rhombohedral LaYAl$_2$O$_6$ (R32, no. 155), uniaxial strain ∥ [0001]: +2%; DFT (PBE); computed smallest direct gap 4.647 eV
Mg2CdZn3O6 (R3), -1.2% uniaxial strain along [0001]; DFT (PBEsol); volume 12 Å³/atom
GeSi2O6 (C2); PW91; computed smallest direct gap 5.009 eV
rhombohedral AgScGe$_2$O$_6$ (R$\bar{3}$, no. 148); PW91; computed band gap 1.9 eV
Hf$_2$ZrS$_3$Se$_3$, 2D slab, uniaxial ε = +1% along the shortest lattice translation; DFT (PBEsol); ionization energy 5.8 eV
W2V2S7Te (P3m1); PBE+D3(BJ); density of states within about 0.4 eV of the Fermi level 0.375 states/eV per atom; spin polarisation near the Fermi level -25.85 %; largest spin moment on one atom 0.752 μB
Sc2AlGa3As6 (Cm), at 1.5 GPa; hybrid DFT (HSE06); computed band gap 0.0 eV
tetragonal PbHfO$_2$S (P4/mmm, no. 123); optB88-vdW (remark: doubtful); hole mass (harmonic mean over directions) 0.309 m_e
rhombohedral GaAl$_4$P$_5$ (R3m, no. 160), +3% (0001) biaxial strain; DFT (PBEsol); mean electron mass 0.34 m_e
cubic hafnium(IV) sulfide (HfS$_2$) (Fm$\bar{3}$m, no. 225); DFT (PBEsol); density 6.899 g/cm³; mean distance to the nearest neighbour 2.667 Å; lattice constant a 6.158 Å; mean distance from the Hf site to its 8 nearest neighbours 2.667 Å; vs experiment: HfS2 (hexagonal, P-3m1): density = 6.03 g/cm³ (theoretical density)
FeCoNi (Imm2), +3% biaxial strain in the (001) plane; r²SCAN+rVV10; density of states within about 0.2 eV of the Fermi level 0.954 states/eV per atom; mean Fermi velocity 2.901 10⁵ m/s; spin polarisation near the Fermi level -70.98 %; largest spin moment on one atom 2.944 μB
Au3Cu (Pm-3m), +1.5% biaxial strain in the (001) plane; DFT (PBEsol); density of states within about 0.2 eV of the Fermi level 0.262 states/eV per atom; mean Fermi velocity 8.990 10⁵ m/s
monoclinic yttrium orthoniobate (YNbO$_4$) (P2/c, no. 13); DFT (r2SCAN); computed smallest direct gap 4.198 eV; vs experiment: YNbO4 (C2/c): band gap = 4.1 eV
orthorhombic Mg$_2$Cd$_4$SeTe$_5$ (Pmm2, no. 25); PET-MAD-S 1.6 (machine-learned potential) (remark: without LO-TO splitting); top optical phonon 288 cm-1
tetragonal zinc tungsten oxide (ZnWO$_4$) (I4$_1$/a, no. 88); DFT-LDA (remark: doubtful: it includes the strain energy of another functional's geometry); energy relative to the P2/c structure 149.7 meV/atom
Ag2ZnSnS4 (I-42m); HSE06@PBE; computed smallest direct gap 1.302 eV
tetragonal Pb$_3$Si (P$\bar{4}$m2, no. 115), lattice fixed to that of Sn$_3$Si; DFT (r2SCAN); density of states within about 0.2 eV of the Fermi level 0.139 states/eV per atom
ZnB4Ge (Pmmm); DFT (PBEsol); volume 9 Å³/atom
monoclinic zirconium(IV) oxide; HSE06@PBE; computed band gap 5.6 eV; vs experiment: band gap = 5.5 eV
tetragonal Nb$_2$MnFe (P4/mmm, no. 123); DFT (PBE) (remark: doubtful); mean Fermi velocity 3.189 10⁵ m/s
GaSc5N6 (Amm2); DFT (PBEsol); hole mass (harmonic mean over directions) 0.363 m_e
tetragonal In$_2$SbBi (P4mm, no. 99), +2.4% (110) biaxial strain; LDA (VWN) (remark: doubtful); density of states within about 0.2 eV of the Fermi level 0.316 states/eV per atom
trigonal gadolinium scandium oxide (GdScO$_3$) (P3m1, no. 156); DFT (PBEsol); hole mass (harmonic mean over directions) 0.983 m_e; largest spin moment on one atom 6.766 μB
AlCu2InO4 (P-3m1), -2.4% biaxial strain in the (0001) plane, other dimensions held; DFT (PBEsol); energy relative to the unstrained cell 14.25 meV/atom; mean in-plane stress, positive in tension -7.677 GPa